## Na4AgI5 (space group R-3m, No. 166), (11-20) surface, thickness t = 8.9 Å
HSE12 results
theoretical minimum direct energy gap: 4.071 eV

## scheelite-type barium tungsten oxide (space group I4_1/a, No. 88), (001) surface, thickness t = 12.5 Å
HSE06@PBE results
theoretical minimum direct energy gap: 6.354 eV

## CsZnInP2 (space group C2/m, No. 12), (010) surface, thickness t = 8.3 Å
HISS results
theoretical minimum direct energy gap: 1.518 eV

## tripotassium orthovanadate (space group I-42m, No. 121), (100) surface, thickness t = 13.9 Å
DFT-PBEsol results
theoretical minimum direct energy gap: 3.082 eV

## In2Ga2S3Se (space group Cm, No. 8), two-dimensional crystal, 2-layer slab
EV93 results
theoretical minimum direct energy gap: 1.983 eV

## caesium zirconium chloride (space group Fm-3m, No. 225), (110) surface, thickness t = 14.6 Å
HSEsol results
theoretical minimum direct energy gap: 4.985 eV
experiment: Cs2ZrCl6 (Fm-3m): optical gap = 4.77 eV (nanostructure, UV-visible absorption onset)

## Rb2TeBr4I2 (space group I4/m, No. 87)
DFT-HSE06 results
theoretical minimum direct energy gap: 2.801 eV

## zinc monoxide (space group Pnma, No. 62)
DFT-HSE06 results
theoretical minimum direct energy gap: 2.545 eV
experiment: ZnO (P63mc): band gap = 3.44 eV